Simulation summary

Compound & Symmetry & System & Method & Remark & Result & experiment \\
\hline
S2SeSn4Te & Pm, no. 6 & on the lattice of Ge4S2TeSe & rVV10 & - & mean distance to the nearest neighbour 2.691 Å; mean distance from the Sn site to its first shell of neighbours 2.696 Å & - \\
rock-salt TlCl & Fm-3m & - & DFT (PBE) & without LO-TO splitting & highest zone-center phonon 64 cm⁻¹ & TlCl (Pm-3m): zone-centre TO phonon = 63 cm⁻¹ (infrared reflectivity oscillator fit) \\
tungsten mononitride & P6_3mc, no. 186 & -2.4% biaxial strain in the (0001) plane & DFT (PBE) & without LO-TO splitting & highest zone-center phonon 728 cm⁻¹ & - \\
ZrNCl & R-3m & - & DFT-LDA & - & mean electronic relative permittivity 5.741; long-wavelength refractive index (mean over directions) 2.396; birefringence (extraordinary less ordinary index) -0.461 & electronic permittivity = 5 (in the basal plane, optical reflectivity) \\
Se2SrTa & P-6m2, no. 187 & - & PET-OMAD-S (machine-learned potential) & - & lowest optical phonon at the zone centre (negative if imaginary) -49.34 cm⁻¹ & - \\
Si8Ti3V & Pmm2, no. 25 & - & r2SCAN meta-GGA & doubtful: it includes the strain energy of another functional's geometry & formation energy -0.47 eV per atom & - \\
AsBiCaMg2 & P3m1, no. 156 & - & DFT (PBE) & - & computed band gap 0.50 eV & - \\
Zr4As5P3 & Pm & - & DFT (PBE) & doubtful: it includes the strain energy of another functional's geometry & formation energy -0.89 eV per atom & - \\
zinc-blende ZnS & F-43m, no. 216 & +1.5% shear strain between [001] and [110] & DFT (PBE) & - & energy relative to the unstrained cell 0.660 meV/atom; shear stress 0.690 GPa & - \\
HfN2Nb & P4/mmm, no. 123 & - & LDA (VWN) & - & density of states within about 0.2 eV of the Fermi level 0.417 states/eV per atom; mean Fermi velocity 8.849 10⁵ m/s & - \\
ordered PdGe0.25Si0.75 & Pm, no. 6 & - & r2SCAN meta-GGA & - & volume 15.1 Å³ per atom & - \\
Se4Te4VW3 & P3m1, no. 156 & - & r2SCAN+rVV10 & - & largest spin moment on one atom 1.022 μB & - \\